Task: estimate the vdW-DF3-opt2 result for rock-salt lead(II) sulfide.
Answer: cell volume per atom 26.4 Å³ per atom
Experimentally, it has a volume of 25.98 Å³/atom (200 K, diffraction).

Task: estimate the r2SCAN+rVV10 result for Cu2Cd2Zn5GeS10 (space group #25).
Answer: cell volume per atom 20.0 Å³ per atom

Q: What does HSE06 give for Ca3Cu12BeO16 (space group #42)?
A: The cell volume per atom is 10.6 Å³ per atom.

Task: estimate the r2SCAN result for LiC2 (space group P6/mmm).
Answer: cell volume per atom 6.7 Å³ per atom

Task: estimate the r2SCAN result for YCo4B4 (space group P42/n).
Answer: cell volume per atom 10.0 Å³ per atom

Task: estimate the r2SCAN+rVV10 result for LiB2N2 (space group #8).
Answer: cell volume per atom 8.9 Å³ per atom

Q: What does r2SCAN+U+rVV10 give for TiF4 (space group I41/a)?
A: The cell volume per atom is 12.6 Å³ per atom.

Q: What does r2SCAN give for Rb2WSiN4 (space group F-43m)?
A: The cell volume per atom is 17.3 Å³ per atom.

Q: What does r2SCAN give for ordered W0.25Mo0.75 (space group #225)?
A: The cell volume per atom is 15.7 Å³ per atom.

Q: What does r2SCAN+rVV10 give for Na4W5S20 (space group P1)?
A: The cell volume per atom is 22.8 Å³ per atom.

Q: What does r2SCAN give for LiTa7O12 (space group #162)?
A: The cell volume per atom is 11.5 Å³ per atom.

Task: estimate the HSE06+D3 result for Zn9O8(OH)F (space group Pm).
Answer: cell volume per atom 11.2 Å³ per atom